DFT results

* tetragonal ordered HfGe0.5Si0.5Te (P-4m2), +2% biaxial strain in the (001) plane: GGA-PBEsol (remark: doubtful) c lattice constant 8.544 angstrom, ρ 9.722 g/cm^3, strain perpendicular to the (001) plane -7.044 %
* hexagonal Cu10HfSr (P6/mmm), -0.75% biaxial strain in the (10-10) plane: GGA-PBEsol c lattice constant 7.998 angstrom, ρ 8.878 g/cm^3, average distance from each atom to its closest neighbor 2.502 angstrom, d_min(Hf–first shell) 2.835 angstrom, longest center-to-vertex distance in the Hf coordination polyhedron 3.158 angstrom
* trigonal LuF3 (P-3m1): GGA-PBE (remark: doubtful) c lattice constant 4.252 angstrom, d_min(F–first shell) 2.126 angstrom
* tetragonal PtCo2Ir (I-4m2), -1% biaxial strain in the (100) plane: GGA-PBEsol c lattice constant 7.374 angstrom, ρ 16.91 g/cm^3, average distance from each atom to its closest neighbor 2.581 angstrom, d_min(Pt–first shell) 2.591 angstrom, longest center-to-vertex distance in the Pt coordination polyhedron 2.610 angstrom, strain perpendicular to the (100) plane 1.118 %
* rhombohedral Al4Cd (R-3m), -1% uniaxial strain along [11-20]: GGA-PBEsol c lattice constant 36.44 angstrom, ρ 4.214 g/cm^3, average distance from each atom to its closest neighbor 2.837 angstrom, d_min(Al–first shell) 2.819 angstrom, longest center-to-vertex distance in the Al coordination polyhedron 3.128 angstrom, mean transverse normal strain 0.455 %
* SiC (P63/mmc), -2% uniaxial strain along [11-20]: GGA-PBE c lattice constant 4.760 angstrom, ρ 3.981 g/cm^3, average distance from each atom to its closest neighbor 2.022 angstrom, d_min(C–first shell) 2.022 angstrom, longest center-to-vertex distance in the C coordination polyhedron 2.047 angstrom, mean transverse normal strain 0.246 % [measured: unstrained SiC (trigonal): density 3217 kg/m³ (293 K)]
* tetragonal SnNiSrH (P4/nmm), -1.2% biaxial strain in the (100) plane: DFT-LDA c lattice constant 7.815 angstrom, ρ 6.210 g/cm^3, average distance from each atom to its closest neighbor 2.444 angstrom, d_min(Ni–first shell) 2.464 angstrom, longest center-to-vertex distance in the Ni coordination polyhedron 2.473 angstrom, strain perpendicular to the (100) plane 0.712 %
* tetragonal ordered Mg0.25Zn0.75O (I-42m), +3% biaxial strain in the (100) plane: GGA-PBE c lattice constant 9.503 angstrom, ρ 4.753 g/cm^3, average distance from each atom to its closest neighbor 2.002 angstrom, d_min(O–first shell) 1.996 angstrom, longest center-to-vertex distance in the O coordination polyhedron 2.015 angstrom, strain perpendicular to the (100) plane -4.616 %
* rhombohedral Zr4Nd3LaO14 (R-3m), -1.5% biaxial strain in the (11-20) plane: GGA-PBEsol c lattice constant 18.18 angstrom, ρ 6.527 g/cm^3, average distance from each atom to its closest neighbor 2.130 angstrom, d_min(O–first shell) 2.065 angstrom, longest center-to-vertex distance in the O coordination polyhedron 2.331 angstrom, strain perpendicular to the (11-20) plane 1.221 %
* tetragonal TiPbO3: rev-vdW-DF2 (remark: doubtful) c lattice constant 4.208 angstrom [measured: a = 3.896, c = 4.136 Å (tetragonal perovskite type)]
* trigonal Sn2GeTe3 (P-3m1), +0.8% biaxial strain in the (10-10) plane: GGA-PBEsol c lattice constant 10.75 angstrom, ρ 6.541 g/cm^3, average distance from each atom to its closest neighbor 3.055 angstrom, d_min(Te–first shell) 2.981 angstrom, longest center-to-vertex distance in the Te coordination polyhedron 3.137 angstrom, strain perpendicular to the (10-10) plane -0.633 %
* smithsonite (ZnCO3), -2% biaxial strain in the (10-10) plane: GGA-PBE c lattice constant 14.98 angstrom, ρ 4.356 g/cm^3, average distance from each atom to its closest neighbor 1.453 angstrom, d_min(Zn–first shell) 2.092 angstrom, longest center-to-vertex distance in the Zn coordination polyhedron 2.159 angstrom [measured: unstrained ZnCO3 (smithsonite, R-3c): a = 4.653, c = 15.026 Å, density 4.3 g/cm³ (single crystal, specific gravity)]
* rhombohedral ordered Na0.5Li0.5Ta0.5Nb0.5O3 (R3), +3% biaxial strain in the (11-20) plane: GGA-PBE c lattice constant 14.37 angstrom, ρ 5.394 g/cm^3, average distance from each atom to its closest neighbor 1.963 angstrom, d_min(Li–first shell) 2.077 angstrom, longest center-to-vertex distance in the Li coordination polyhedron 2.684 angstrom, strain perpendicular to the (11-20) plane -1.238 %
* tetragonal PbS2 (I4/mcm), -1% biaxial strain in the (100) plane: r2SCAN meta-GGA c lattice constant 7.477 angstrom, ρ 6.361 g/cm^3, average distance from each atom to its closest neighbor 2.402 angstrom, d_min(S–first shell) 2.069 angstrom, longest center-to-vertex distance in the S coordination polyhedron 2.069 angstrom, strain perpendicular to the (100) plane 1.186 %
* tetragonal Cr2Nb2CN (P4mm), -3% uniaxial strain along [100]: r2SCAN meta-GGA c lattice constant 7.337 angstrom, ρ 7.855 g/cm^3, average distance from each atom to its closest neighbor 2.072 angstrom, d_min(C–first shell) 2.053 angstrom, longest center-to-vertex distance in the C coordination polyhedron 2.296 angstrom, mean transverse normal strain 0.807 %
* rhombohedral CoIr (R-3m), +1.6% uniaxial strain along [11-20]: GGA-PBE (remark: not the ground state) c lattice constant 12.59 angstrom, ρ 16.01 g/cm^3, average distance from each atom to its closest neighbor 2.605 angstrom, d_min(Co–first shell) 2.605 angstrom, longest center-to-vertex distance in the Co coordination polyhedron 2.706 angstrom, mean transverse normal strain -0.382 %
* tetragonal Zr2PbSrO6 (I-42m), +1% uniaxial strain along [100]: GGA-PBEsol c lattice constant 8.336 angstrom, ρ 6.843 g/cm^3, average distance from each atom to its closest neighbor 2.194 angstrom, d_min(O–first shell) 2.084 angstrom, longest center-to-vertex distance in the O coordination polyhedron 2.097 angstrom, mean transverse normal strain -0.260 %
* trigonal Mo2WTaTe8 (P3m1): rev-vdW-DF2 (remark: doubtful) c lattice constant 28.02 angstrom
* Pt3Cd3SnSb (Pmm2): GGA-PBE (remark: doubtful) c lattice constant 5.948 angstrom, average distance from the Cd site to its 12 nearest neighbors 3.273 angstrom
* monoclinic AuMn (C2/m), -0.5% biaxial strain in the (100) plane: GGA-PBEsol (remark: doubtful: a label or description may not fit the structure that was computed) c lattice constant 4.654 angstrom, strain perpendicular to the (100) plane 0.492 %
* tetragonal ordered Hf0.5Zr0.25Ti0.25O2 (I-4), +1.2% biaxial strain in the (100) plane: GGA-PBEsol c lattice constant 10.48 angstrom, ρ 7.871 g/cm^3, average distance from each atom to its closest neighbor 1.968 angstrom, d_min(Ti–first shell) 1.828 angstrom, longest center-to-vertex distance in the Ti coordination polyhedron 1.893 angstrom, strain perpendicular to the (100) plane -0.903 %
* tetragonal ZnNiNb3 (I4mm), +0.8% uniaxial strain along [100]: GGA-PBE c lattice constant 14.71 angstrom, ρ 8.356 g/cm^3, average distance from each atom to its closest neighbor 2.722 angstrom, d_min(Ni–first shell) 2.661 angstrom, longest center-to-vertex distance in the Ni coordination polyhedron 3.318 angstrom, mean transverse normal strain -0.298 %
* tetragonal Li2ClF (P4/mmm), +3% uniaxial strain along [100]: GGA-PBE c lattice constant 4.594 angstrom, ρ 2.107 g/cm^3, average distance from each atom to its closest neighbor 2.297 angstrom, d_min(Li–first shell) 2.297 angstrom, longest center-to-vertex distance in the Li coordination polyhedron 2.421 angstrom, mean transverse normal strain -0.493 %
* tetragonal ordered Mg0.625Cd0.375S (P-4), +0.5% uniaxial strain along [100]: GGA-PBEsol c lattice constant 11.42 angstrom, ρ 3.180 g/cm^3, average distance from each atom to its closest neighbor 2.459 angstrom, d_min(S–first shell) 2.441 angstrom, longest center-to-vertex distance in the S coordination polyhedron 2.528 angstrom, mean transverse normal strain -0.210 %
* tetragonal PdCoFe2 (P4/mmm), +1.6% uniaxial strain along [100]: GGA-PBE c lattice constant 6.671 angstrom, ρ 9.010 g/cm^3, average distance from each atom to its closest neighbor 2.517 angstrom, d_min(Fe–first shell) 2.460 angstrom, longest center-to-vertex distance in the Fe coordination polyhedron 2.982 angstrom, mean transverse normal strain -0.499 %
* Mg2SSe (R-3m), -1.2% biaxial strain in the (11-20) plane: GGA-PBEsol c lattice constant 18.20 angstrom, ρ 3.588 g/cm^3, average distance from each atom to its closest neighbor 2.608 angstrom, d_min(Mg–first shell) 2.589 angstrom, longest center-to-vertex distance in the Mg coordination polyhedron 2.686 angstrom, strain perpendicular to the (11-20) plane 0.712 %
* rhombohedral HfGe4SiN8 (R3m), +0.8% biaxial strain in the (10-10) plane: r2SCAN meta-GGA c lattice constant 14.43 angstrom, ρ 6.973 g/cm^3, average distance from each atom to its closest neighbor 1.935 angstrom, d_min(N–first shell) 1.888 angstrom, longest center-to-vertex distance in the N coordination polyhedron 2.055 angstrom, strain perpendicular to the (10-10) plane -0.548 %
* Cu2InAlSe4 (I-4), -3% uniaxial strain along [100]: GGA-PBEsol c lattice constant 11.46 angstrom, ρ 5.386 g/cm^3, average distance from each atom to its closest neighbor 2.419 angstrom, d_min(Se–first shell) 2.387 angstrom, longest center-to-vertex distance in the Se coordination polyhedron 2.601 angstrom, mean transverse normal strain 1.195 %
* trigonal Na3AsP2H18 (P-3m1), -0.75% biaxial strain in the (10-10) plane: GGA-PBE c lattice constant 6.043 angstrom, ρ 1.684 g/cm^3, average distance from each atom to its closest neighbor 1.657 angstrom, d_min(As–first shell) 1.634 angstrom, longest center-to-vertex distance in the As coordination polyhedron 1.634 angstrom
* tetragonal Al2BiLaO6 (I-42m), -0.75% uniaxial strain along [100]: r2SCAN meta-GGA c lattice constant 7.639 angstrom, ρ 7.686 g/cm^3, average distance from each atom to its closest neighbor 2.017 angstrom, d_min(La–first shell) 2.513 angstrom, longest center-to-vertex distance in the La coordination polyhedron 2.860 angstrom, mean transverse normal strain 0.179 %
* rhombohedral Mn2Te3 (R-3c), -0.8% biaxial strain in the (0001) plane: GGA-PBEsol (remark: doubtful) c lattice constant 17.29 angstrom, average distance from each atom to its closest neighbor 2.627 angstrom, d_min(Te–first shell) 2.627 angstrom
* shandite-type Sn2Ni3S2, +0.5% biaxial strain in the (10-10) plane: GGA-PBEsol c lattice constant 13.11 angstrom, ρ 7.135 g/cm^3, average distance from each atom to its closest neighbor 2.316 angstrom, d_min(Sn–first shell) 2.682 angstrom, longest center-to-vertex distance in the Sn coordination polyhedron 2.871 angstrom, strain perpendicular to the (10-10) plane -0.479 % [measured: unstrained Sn2Ni3S2 (R-3m): a = 5.459, c = 13.169 Å (diffraction); unstrained Sn2Ni3S2 (rhombohedral, R-3m): density 6.97 g/cm³ (calculated from X-ray cell)]